{"compound": "Sn2CSiO8", "space_group": "No. 5", "system": "+1% biaxial strain parallel to (100)", "method": "PET-OMat-S (machine-learned potential)", "atomic volume [Å^3/atom]": 14.4}
{"compound": "Co2ZnSn", "space_group": "No. 123", "system": "AFM, alternating (100) planes", "method": "PBEsol", "crystal density [g/cm³]": 9.658, "average nearest-neighbor distance [Å]": 2.550}
{"compound": "NbFeSi", "space_group": "Pnma", "method": "PBE", "a [Å]": 6.228, "unit cell dimension b [Å]": 3.735, "unit-cell parameter c [Å]": 7.008, "lab value": "a = 6.236 Å (Guinier powder X-ray diffraction, on the paper's own axes)"}
{"compound": "TaCuCo2", "space_group": "No. 123", "method": "PBE", "DOS within ~0.2 eV of EF [states/eV per atom]": 0.166, "mean magnitude of the group velocity on the Fermi surface [10⁵ m/s]": 4.191}
{"compound": "GaAl2As3", "space_group": "No. 119", "system": "(001) plane strained biaxially by +2%, remaining dimensions unchanged", "method": "GW (G0W0@PBE)", "theoretical VBM–CBM gap [eV]": 1.53}
{"compound": "Mg3PbF8", "space_group": "Cmmm", "method": "PET-MAD-S 1.6 (machine-learned potential)", "E_f [eV atom⁻¹]": -3.33}
{"compound": "Tl2ClI", "space_group": "No. 38", "system": "-0.8% biaxial strain parallel to (001)", "method": "HSE06@PBE", "theoretical minimum direct band gap [eV]": 2.085}
{"compound": "Pd3Ru3GeSi2", "space_group": "P-6", "method": "PBEsol", "E_f [eV atom⁻¹]": -0.36}
{"compound": "Ba2MnOF6", "space_group": "Cc", "method": "r²SCAN", "total magnetic moment per atom [μB/atom]": 0.30}
{"compound": "KH3F4", "space_group": "No. 167", "system": "+3% axial strain in the [1-100] direction", "method": "PBE", "mean lateral strain ε_lat [%]": -1.627}
{"compound": "ZrTi3N4", "space_group": "No. 139", "method": "PET-OMAD-S (machine-learned potential)", "E_f [eV atom⁻¹]": -1.91}
{"compound": "Cs2NaInI6", "space_group": "No. 123", "system": "at p = 1 GPa", "method": "PET-MAD-S 1.6 (machine-learned potential)", "atomic volume [Å^3/atom]": 41.9}